Computed values

When cassiterite (SnO2) (ε_[001] = -3%, uniaxial) is calculated with rigid-ion Morse (force field), the cell volume per atom is 11.8 Å³ per atom. When unstrained SnO2 (P42/mnm) is measured, the volume is 11.91 Å³/atom (diffraction).